{"formula": "stannite copper manganese tin sulfide", "sg": "I4̄2m", "case": "+1.5% strain along the [100] axis, no transverse cell relaxation", "xc": "DFT-PBE", "mean nearest-neighbour (NN) spacing [Å]": 2.363, "shortest Sn nearest-neighbour distance [Å]": 2.489, "largest Sn–ligand distance in the first coordination shell [Å]": 2.489}
{"formula": "tetragonal YBaCuFeO₅", "sg": "P4mm", "case": "ε_biax = -1.5% in the (001) plane", "xc": "DFT-PBE", "electronic density of states near the Fermi level (within about 0.2 eV) [states/eV per atom]": 0.194, "maximum spin magnetic moment on a single atom [μB]": 3.286, "strain energy per atom [meV atom⁻¹]": 6.295}
{"formula": "trigonal Hg₂SSe", "sg": "P3m1", "case": "ε_biax = -2.4% in the (0001) plane", "xc": "PBE+D3(BJ)", "strain energy per atom [meV atom⁻¹]": 8.082, "mean in-plane normal stress in the tension-positive convention [GPa]": -1.886}
{"formula": "trigonal NdAuPb", "sg": "P3̄m1", "xc": "WC", "electronic density of states near the Fermi level (within about 0.2 eV) [states/eV per atom]": 5.496, "spin polarization near the Fermi level [%]": 88.05, "maximum spin magnetic moment on a single atom [μB]": 3.451}
{"formula": "MnPS3", "sg": "C2/m", "xc": "HSE03", "net magnetic moment μ [μ_B/atom]": 0.00}
{"formula": "Ga2AlP3", "sg": "I-4m2", "case": "at 2 GPa", "xc": "DFT-PBE", "cell volume per atom [Å³ per atom]": 20.4}
{"formula": "orthorhombic AlC₂N", "sg": "Pmm2", "xc": "SCAN", "electronic density of states near the Fermi level (within about 0.2 eV) [states/eV per atom]": 0.053}
{"formula": "WNbS3Se", "case": "sheet, +1.5% uniaxial strain in its plane, at right angles to a shortest lattice vector", "xc": "DFT (LDA)", "electronic density of states near the Fermi level (within about 0.2 eV) [states/eV per atom]": 0.518}
{"formula": "monoclinic PdRuSi₂", "sg": "P2₁/m", "xc": "DFT-PBE", "heat of formation [eV/atom]": -0.60}
{"formula": "hexagonal Ti₁₂BCSi₄", "sg": "P6̄2m", "case": "ε_biax = +0.8% in the (0001) plane", "xc": "DFT-PBE", "cell volume per atom [Å³ per atom]": 14.6}
{"formula": "tetragonal AgCu₂In", "sg": "P4/mmm", "xc": "DFT (LDA)", "electronic density of states near the Fermi level (within about 0.2 eV) [states/eV per atom]": 0.265}
{"formula": "tetragonal Ge₂CO₂", "sg": "I4̄m2", "xc": "PBE+D3(BJ)", "cell volume per atom [Å³ per atom]": 12.2}
{"formula": "ZrS₂ (zirconium(IV) sulfide)", "case": "nanosheet", "xc": "DFT-HSE06", "calculated band gap [eV]": 1.89}
{"formula": "SrEu", "sg": "Cmmm", "xc": "WC", "calculated band gap [eV]": 0.00}
{"formula": "tetragonal KCu₄Se₃", "sg": "P4/mmm", "xc": "r²SCAN+rVV10", "calculated band gap [eV]": 0.00, "experimental value": "band gap = 0 eV (metallic, no gap)"}
{"formula": "orthorhombic Zr₂PtNi", "sg": "Amm2", "case": "ε_biax = +0.75% in the (001) plane", "xc": "DFT-PBEsol", "electronic density of states near the Fermi level (within about 0.2 eV) [states/eV per atom]": 0.645, "mean Fermi velocity ⟨vF⟩ [10⁵ m/s]": 3.380, "strain energy per atom [meV atom⁻¹]": 1.537, "mean in-plane normal stress in the tension-positive convention [GPa]": 1.786}
{"formula": "trigonal Na₂PO₈Cl", "sg": "P3", "case": "+3% strain along the [0001] axis, no transverse cell relaxation", "xc": "RPBE", "remark": "doubtful: it relaxed to a cell whose proportions differ from the given one's by over 8%", "strain energy per atom [meV atom⁻¹]": 2.022, "stress along the uniaxial loading direction (positive for tension) [GPa]": 0.898}
{"formula": "PbGeBr4", "sg": "C2/m", "case": "on the lattice of PbGeCl4", "xc": "PBE0@PBE", "calculated band gap [eV]": 3.67}
{"formula": "rhombohedral InFeO₃", "sg": "R32", "xc": "DFT-PBE", "maximum spin magnetic moment on a single atom [μB]": 3.813}
{"formula": "orthorhombic Sc₂AlN₃", "sg": "Immm", "case": "ε_biax = +1.5% in the (001) plane", "xc": "r²SCAN+rVV10", "cell volume per atom [Å³ per atom]": 10.7}
{"formula": "LaTeCl", "sg": "P4/nmm", "case": "-3.6% uniaxial strain along [110], other dimensions held", "xc": "AM05", "calculated band gap [eV]": 0.42}
{"formula": "hexagonal SnGe", "sg": "P6₃mc", "case": "ε_[0001] = +2.4%, uniaxial", "xc": "DFT (LDA)", "remark": "without LO-TO splitting", "maximum zone-center phonon frequency (no LO-TO splitting) [cm⁻¹]": 238}
{"formula": "monoclinic MoCrB₈", "sg": "C2/m", "case": "ε_[010] = -1.6%, uniaxial", "xc": "DFT-PBEsol", "electronic density of states near the Fermi level (within about 0.2 eV) [states/eV per atom]": 0.090, "strain energy per atom [meV atom⁻¹]": 3.060, "stress along the uniaxial loading direction (positive for tension) [GPa]": -7.519}
{"formula": "wurtzite magnesium telluride", "xc": "DFT-PBEsol", "calculated minimum direct energy gap [eV]": 2.407, "experimental value": "band gap = 3.49 eV (β, wurtzite, direct)"}